Calculated properties

Crystal  Symmetry  Case  Method  Remark  Volume per atom [Å³ per atom]  experimental value
In2Ga2AlAs5  I-4m2  -  DFT-r2SCAN  -  24.9  -
CoCuPd8  Cmmm  at 9 gigapascals  DFT-HSE06  -  13.8  -
KCuCl2  I-42d  -  MS1  -  24.8  -
Au2HgGeTe4  I-42m  -  DFT-r2SCAN  -  31.7  -
Na3CdH5  I4/mcm  -  MACE-MPA-0 (machine-learned potential)  -  14.4  -
PbCl2-type CaF2  -  -  DFT-PBEsol  -  12.2  CaF2 (Fm-3m): volume = 13.59 Å³/atom (298 K, diffraction)
CdHg3STe3  Amm2  (001) plane strained biaxially by +1.6%  r2SCAN+D4  -  32.7  -
TaAg2Cu3  P4mm  -  EAM (force field)  doubtful: it relaxed to a cell whose proportions differ from the given one's by over 8%  14.8  -
ZrMoGe4  Cmmm  -  DFT (LDA)  -  16.0  -
PdCuGa4  P4/mmm  -  DFT-PBEsol  -  16.4  -
LuSc2Co3C6  C2  -  MACE-MPA-0 (machine-learned potential)  -  10.9  -
TiCoNiAl  F-43m  -  EAM (force field)  -  13.9  -
Cu2Al3  P-3m1  -  DFT (LDA)  -  14.2  -
Cu2As  Fm-3m  -  MACE-MPA-0 (machine-learned potential)  -  15.7  Cu2As (P4/nmm): volume = 14.21 Å³/atom (diffraction)
Mn2Fe2PdNi  P2/m  -  DFT (LDA)  -  10.7  -
La2NiRhGe6  Amm2  -  DFT-PBEsol  -  18.9  -
Sr2SnO2SeS  Cm  -1% biaxial strain in the (100) plane  DFT-r2SCAN  -  20.5  -
Cd6S2Te3Se  Cm  -  Stillinger-Weber (force field)  -  29.7  -
LiAlSe2  I-42d  -  DFT-r2SCAN  -  23.2  -
GeBi2Te4  R3m  -  r2SCAN+rVV10+SOC  -  33.0  GeBi2Te4 (R-3m): volume = 29.61 Å³/atom (diffraction)
Y2ScInN4  P4/mmm  -1.5% biaxial strain in the (001) plane  PET-MAD-S 1.6 (machine-learned potential)  -  13.1  -
CuAgIn4Sn4  Amm2  -  PET-OMAD-S (machine-learned potential)  -  23.2  -
Au4O3  I4_1/amd  -  DFT-PBEsol  -  16.2  -
Ca3YLu2Co6  Cmmm  -  DFT-r2SCAN  -  18.1  -